| Formula | Space group | System | Functional | Volume [Å³ per atom] | experimental value |
|---|---|---|---|---|---|
| elpasolite Cs₂NaLaI₆ | - | - | r2SCAN+rVV10 | 47.2 | - |
| RbRhO₂ | P6₃/mmc, #194 | - | DFT-PBE | 13.9 | - |
| Y₂NiSi₂ | Cmcm, #63 | - | DFT-r2SCAN | 19.8 | - |
| AuGaTe₂ | Ibam, #72 | - | DFT-r2SCAN | 30.5 | - |
| OsTe2 | Pnnm | - | DFT-r2SCAN | 23.2 | OsTe2 (Pa-3): volume 21.81 Å³/atom (diffraction) |
| BaPbCu₂S₄ | Ama2, #40 | - | DFT-r2SCAN | 24.3 | - |
| MnVF5 | C2/c | - | r2SCAN+U | 13.3 | - |
| LiMgPdBi | F4̄3m, #216 | - | DFT-r2SCAN | 18.5 | - |
| hexagonal Ni₂Si | - | - | DFT-r2SCAN | 10.7 | volume 10.22 Å³/atom (diffraction) |
| LaFeO₃ | R3̄c, #167 | - | DFT-PBEsol | 11.2 | LaFeO3 (Pnma): volume 12.14 Å³/atom (275 K, diffraction) |
| Eu₂(SO₄)F₂ | C2/c, #15 | - | r2SCAN+rVV10 | 13.5 | - |
| PdICl | Pc, #7 | - | rev-vdW-DF2 | 26.9 | - |
| LiHg₂TiF₆ | C2, #5 | - | r2SCAN+U | 16.0 | - |
| RbBiF₆ | P312, #149 | - | DFT-HSE06 | 23.7 | RbBiF6 (R-3): volume 16.93 Å³/atom (diffraction) |
| LuIrF₆ | R3̄, #148 | - | DFT-PBE | 16.5 | - |
| EuIr2Ga2 | I4/mmm | - | DFT-r2SCAN | 18.5 | - |
| LiNbOsSi | F4̄3m, #216 | - | DFT-PBE | 14.0 | - |
| NaBa₂GdTe₄ | I4/mmm, #139 | - | r2SCAN+rVV10 | 38.3 | - |
| Li₄Ni₃GaGe₂ | R3m, #160 | - | DFT-r2SCAN | 12.3 | - |
| Dy₃Ga₂ | P4/mbm, #127 | non-spin-polarized | DFT-PBE | 25.3 | - |
| Cs₂AgMoCl₆ | Fm3̄m, #225 | - | DFT-PBE | 29.0 | - |
| Mg2PCl | R-3m | - | r2SCAN+rVV10 | 20.0 | - |
| CeCuNTe | P4/nmm, #129 | - | DFT-r2SCAN | 19.3 | - |
| Rb₂MnMoBr₆ | P2/c, #13 | - | r2SCAN+U+rVV10 | 31.7 | - |